Computed values

| formula | symmetry | system | functional | volume [Å^3/atom] | expt. |
|---|---|---|---|---|---|
| MoPdGe | P4/nmm | - | rSCAN | 15.8 | - |
| rock-salt InN | Fm-3m | at 6 GPa | PBE | 12.8 | InN (P63mc) at ambient pressure: volume 15.39 Å³/atom (diffraction) |